Simulation summary

formula; space group; case; functional; remark; result; experiment
Au3 Cu1 Ti4; P4mm; -; DFT-PBEsol; -; bulk modulus B 159 GPa; -
Gd2Th2UO10; R-3m; -; DFT (r2SCAN); -; "ρ_calc 9.45 g/cm^3; energy relative to the most stable decomposition products 12 meV/atom; E_coh per atom 7.45 eV/atom"; -
CuZn2AlTe4; I-42m; -; r²SCAN+rVV10; -; "ρ_calc 5.51 g/cm^3; energy relative to the most stable decomposition products 0 meV/atom; E_coh per atom 3.12 eV/atom"; -
Bi2 O1 Pr4; I4/mmm; -; r²SCAN+rVV10; -; bulk modulus B 71 GPa; -
Al4 Se11 Si2 Te3 Tl8; P1; -; DFT (r2SCAN); -; "ρ_calc 5.80 g/cm^3; energy relative to the most stable decomposition products 22 meV/atom; E_coh per atom 3.36 eV/atom"; -
V2Mo2O11; P21/m; -; DFT (r2SCAN); -; atomic volume 12.6 Å³/atom; -
As32 Cd8 Mg8 Mo1 Sn15; P-4; -; r²SCAN+rVV10; -; bulk modulus B 57 GPa; -
Cu3 La1 S3; R-3; (2-1-13) surface plane; r²SCAN+rVV10; -; valence band maximum below the vacuum level 4.01 eV; -
Cs2Cu2SnO4; C2/c; -; DFT (r2SCAN); -; net spin moment 0.00 Bohr magnetons per atom; -
Ba2 Hf1 O12 Sr2 Zr3; Pm; -; DFT (r2SCAN); -; atomic volume 14.3 Å³/atom; -
Cu2 O4 W1; C2; -; hybrid DFT (HSE06); -; calculated energy gap 2.92 eV; Cu2 O4 W1 (P1): band gap 1.97 eV (powder, diffuse reflectance)
CuMoO4-III; -; -; hybrid DFT (HSE06); -; calculated energy gap 3.34 eV; -
Co2TaTe2; P21/m; -; DFT (r2SCAN); -; calculated energy gap 0.00 eV; -
Ge1 Pa1 Te1; I4/mmm; -; DFT (r2SCAN); the magnetic order is undecided; "site magnetic moment (max.) 0.46 μB; magnetization 0.00 T; unsigned degree of spin polarisation at EF 0.00 %; FM stabilisation energy against the most favourable competing order -3 meV per magnetic atom"; -
Bi1 O5 Ru1; P1; -; r²SCAN+rVV10; -; formation energy -0.92 eV/atom; -
Ni2 Sc1 Si3; I4/mmm; -; DFT (r2SCAN); -; net spin moment 0.00 Bohr magnetons per atom; -